DFT results

a chalcopyrite CuInSe2(110) slab (thickness t = 6.2 Å) was studied in PBE+D3 (remark: doubtful: it includes the strain energy of another functional's geometry), where its γ_surf equals 0.5 J m⁻². Within DFT-PBEsol, V_Se^{0} (site 5 of 7) in Se7Te2 (P1, #1) (calculated in a cell of 36 atoms) is found to have a mean outward NN displacement Δr around the defect of -0.052 Å and a largest atomic shift in the host crystal of 0.201 Å. Within PBE+D3(BJ), ClNb4S11Se4Sn4 (P3m1, #156) (remark: doubtful) is found to have an electronic density of states near the Fermi level (within about 0.4 eV) of 0.359 states/eV per atom. Within DFT-PBEsol, the (010) surface of Si4CGe3 (Cm) (3.7 Å film) (remark: doubtful: it includes the strain energy of another functional's geometry) is found to have a γ_surf of 0.8 J m⁻². Within DFT-PBE, Ge_Si^{0} in GeMg4Si (R-3m, #166) (biaxial ε∥ = +1.6% in (0001) ({111} in cubic indices), 24 atoms/cell) is found to have a mean outward NN displacement Δr around the defect of 0.009 Å and a largest atomic shift in the host crystal of 0.010 Å. Within PET-OMat-S (machine-learned potential), Ca2Pb3Sb2Sn (P-4m2, #115) (remark: doubtful: the cell and its end members may not have kept one structure) is found to have a Ca2Pb3Sn3–Ca2Pb3Sb3 mixing energy (P-4m2 endmembers as reference) of -0.401 meV/atom. AuCs6CuO2 (P-6m2, #187) was studied in hybrid DFT (HSE06), where its computed widest band gap in the vicinity of the Fermi level equals 2.324 eV and its computed E_LUMO − E_HOMO equals 2.324 eV. V_Sb^{0} in PtSbSr (P-6m2, #187) (+0.75% biaxial epitaxial strain on (0001) (ordered-phase indexing), 24-atom simulation cell, elemental phases as reference) was studied in DFT (r2SCAN), where its energy of formation equals 3.1 eV. Within GLLB-SC, an AsGa2P(100) slab (P-4m2, #115) (thickness t = 17.7 Å) is found to have a computed electronic band gap of 1.7 eV. As measured, bulk AsGa2P (alloy, F-43m) has a band gap of 2.0 eV (300 K). Within DFT-PBEsol, a thin film exposing the (101) face of GeO2 (thickness ≈ 7 Å, Se substituted for the outermost O) is found to have an E_vac − E_CBM of 4.6 eV. Within DFT-PBE, an O3SnZn(001) slab (C2/m, #12) (thickness t = 5.8 Å) is found to have an E_vac − E_CBM of 5.5 eV. fluorite-type Al2Cu was studied in PW91, where its electronic density of states near the Fermi level (within about 0.4 eV) equals 0.297 states/eV per atom. The (001) surface of B20 NiSi (P213) (11.2 Å film) was studied in WC, where its workfunction equals 4.7 eV. In the lab, NiSi (Pnma) shows a work function of 4.82 eV. V_Sb^{0} (8-fold site) in GaHf2Sb3 (P-4m2, #115) (calculated in a cell of 24 atoms) was studied in DFT (r2SCAN), where its mean outward NN displacement Δr around the defect equals -0.076 Å and its largest atomic shift in the host crystal equals 0.202 Å. Within PET-OMAD-S (machine-learned potential), V_Se^{0} (site 4 of 8) in MoSe8Ta3 (P1, #1) (24-atom simulation cell, with respect to the elemental phases) (remark: doubtful: it includes the strain energy of another functional's geometry) is found to have an energy of formation of 2.9 eV. a Fe2Ni(10-10) slab (P-3m1, #164) (thickness t = 7.0 Å) was studied in PET-OMat-S (machine-learned potential), where its γ_surf equals 2.1 J m⁻². an As4Ga5P(11-20) slab (R3m, #160) (thickness t = 7.9 Å) was studied in DFT-PBEsol, where its ionisation energy equals 5.0 eV. Ga2InN5Sc2 (Imm2, #44) was studied in DFT-PBEsol, where its formation enthalpy equals -0.8 eV per atom. a GeO4Sn(010) slab (Cmmm, #65) (thickness t = 13.3 Å) was studied in DFT-PBE, where its ionisation energy equals 7.4 eV. Within DFT-PBEsol, V_Ga^{0} in zinc-blende GaSb (antimony-rich, 32 atoms/cell) is found to have an energy of formation of 1.8 eV. Within DFT-PBEsol, Cd3HgZn2Te6 (P1) is found to have a volume per atom of 32 Å³ per atom. A two-dimensional structure of SSeW (P3m1, #156) (2 layers thick) was studied in PBE+SOC, where its hole effective mass (harmonic mean over directions) equals 0.806 m_0. Within optB88-vdW, As3Ga5N2 (C2, #5) (remark: doubtful: the gap is so narrow that the bands may be crossed or inverted) is found to have a computed electronic band gap of 0.1 eV. Sb_S (next to 3 Hg and 1 Zn) in HgMgS4Zn2 (P3m1, #156) (on 1 of 16 sublattice sites) was studied in DFT (LDA) (remark: doubtful: it includes the strain energy of another functional's geometry), where its substitution energy E_sub equals 2.1 eV. Within rVV10, an AlCo2Fe(110) slab (P4/mmm, #123) (thickness t = 8.1 Å) (remark: doubtful: it includes the strain energy of another functional's geometry) is found to have a γ_surf of 2.3 J m⁻². SSeZn2 (Cm, #8) was studied in Stillinger-Weber (force field), where its volume per atom equals 21 Å³ per atom. The (010) surface of LiInF4 (Pbcn) (17.6 Å film) was studied in DFT-PBEsol, where its γ_surf equals 0.6 J m⁻². Within DFT-PBE, a two-dimensional structure of Bi3SbSe3Te3 is found to have an ionisation energy of 5.4 eV. NiPdSi (F-43m, #216) was studied in PET-OMat-S (machine-learned potential), where its volume per atom equals 14 Å³ per atom. Within WC, an AlAs4Ga3(11-20) slab (P3m1, #156) (thickness t = 10.0 Å) (remark: doubtful: it includes the strain energy of another functional's geometry) is found to have a γ_surf of 0.6 J m⁻². a hexagonal-diamond Ge(11-20) slab (slab thickness 8.0 Å, H-passivated) was studied in rSCAN, where its computed minimum vertical band gap equals 1.952 eV. an AsNb(110) slab (I41md, #109) (thickness t = 4.9 Å) was studied in DFT (LDA) (remark: doubtful: it includes the strain energy of another functional's geometry), where its γ_surf equals 2.0 J m⁻².